Formula & Symmetry & Case & Functional & Remark & Result & lab value \\
\hline
MgZrSi$_2$O$_7$ & C2 & neutral $\mathrm{Cu_{i}}$, 33 atoms/cell & MS2 & - & calculated largest gap near E$_F$ 2.185 eV; calculated energy gap between occupied and unoccupied states 0.338 eV & - \\
ZnTa2O6 & P42/mnm & Ru substituting for Ta, 1 in 8 & HSE06 hybrid DFT & - & calculated largest gap near E$_F$ 2.517 eV; calculated energy gap between occupied and unoccupied states 2.517 eV; total spin moment m$_s$ of the cell 3 μ_B; maximum atom-resolved spin moment 1.849 μ_B & undoped ZnTa2O6 (Pbcn): band gap 4.36 eV \\
InGaAl3P5 & P1 & Ge substituting for Al (site 2 of 3), 1 in 12 & r²SCAN+D3(BJ)-ATM & - & calculated largest gap near E$_F$ 1.583 eV; calculated energy gap between occupied and unoccupied states 0.000 eV & - \\
Na$_2$Ga$_2$O$_2$SSe & Pm & $\mathrm{Pb_{Na}}$ (4-fold site), substituted fraction x = 1/8 & HISS & - & calculated largest gap near E$_F$ 1.988 eV; calculated energy gap between occupied and unoccupied states 1.384 eV; total spin moment m$_s$ of the cell 1 μ_B; maximum atom-resolved spin moment 0.284 μ_B & - \\
Ga4Al2N5P & R3 & C substituting for N (site 3 of 3), 1 in 10 & HSE06 hybrid DFT & doubtful & calculated largest gap near E$_F$ 2.239 eV; total spin moment m$_s$ of the cell 0.000 μ_B; maximum atom-resolved spin moment 0.000 μ_B & - \\
2H-GaS & - & - & mTASK & - & calculated largest gap near E$_F$ 2.875 eV; calculated energy gap between occupied and unoccupied states 2.875 eV & band gap 2.53 eV (beta polytype, hexagonal, 300 K, photomodulated reflectance) \\
β′-MoO$_3$ & P2$_1$/c & - & r²SCANh & - & calculated largest gap near E$_F$ 2.662 eV; calculated energy gap between occupied and unoccupied states 2.662 eV & MoO3 (orthorhombic alpha-MoO3, Pnma): band gap 3.2 eV \\
tetragonal Pb$_3$O$_4$ & - & - & DD-r²SCANH & - & calculated largest gap near E$_F$ 2.614 eV; calculated energy gap between occupied and unoccupied states 2.614 eV & band gap 2.14 eV (red lead) \\
Ge$_2$N$_2$O & Cm & $\mathrm{Cd_{Ge}}$, substituted fraction x = 1/12 & GGA-PBEsol & - & calculated largest gap near E$_F$ 2.174 eV; calculated energy gap between occupied and unoccupied states 0.000 eV & - \\
double perovskite La$_2$ZnTiO$_6$ & - & $\mathrm{Sc_{La}}$, substituted fraction x = 1/8 & HSE06 hybrid DFT & - & calculated largest gap near E$_F$ 4.723 eV; calculated energy gap between occupied and unoccupied states 4.723 eV & undoped La2ZnTiO6 (P21/c): band gap 3.9 eV (powder, diffuse reflectance) \\
CdTlN3O6 & R3 & Se substituting for O (site 1 of 2), 16.7% Se & DFT-LDA & - & calculated largest gap near E$_F$ 0.893 eV; calculated energy gap between occupied and unoccupied states 0.893 eV & - \\
RbMnCl3 & Pm-3m & neutral Cl vacancy, 40-atom cell & DD-PBE0 & - & calculated largest gap near E$_F$ 3.947 eV; total spin moment m$_s$ of the cell 1 μ_B; maximum atom-resolved spin moment 4.516 μ_B & - \\
Ag$_2$In$_2$SO$_3$ & Pm & neutral $\mathrm{V_{Ag}}$ (next to 1 O and 1 S), 32 atoms/cell & HSE06 hybrid DFT & - & calculated largest gap near E$_F$ 0.260 eV; calculated energy gap between occupied and unoccupied states 0.000 eV & - \\
TlMnAlF$_6$ & P312 & $\mathrm{Cl_{F}}$, substituted fraction x = 1/18 & HISS & - & calculated largest gap near E$_F$ 5.914 eV; calculated energy gap between occupied and unoccupied states 5.914 eV; total spin moment m$_s$ of the cell 15 μ_B; maximum atom-resolved spin moment 4.483 μ_B & - \\
KNbO3 & Pm & Ir substituting for Nb, 1 in 6 & HSE06 hybrid DFT & doubtful: the cell isn't fully relaxed & calculated largest gap near E$_F$ 1.600 eV; calculated energy gap between occupied and unoccupied states 1.600 eV; total spin moment m$_s$ of the cell 2 μ_B; maximum atom-resolved spin moment 0.878 μ_B & - \\
Cd$_5$Hg$_3$Se$_6$Te$_2$ & P1 & neutral $\mathrm{V_{Te}}$ (next to 2 Cd and 2 Hg), 32 atoms/cell & HSE06 hybrid DFT & - & calculated largest gap near E$_F$ 1.402 eV; calculated energy gap between occupied and unoccupied states 1.402 eV & - \\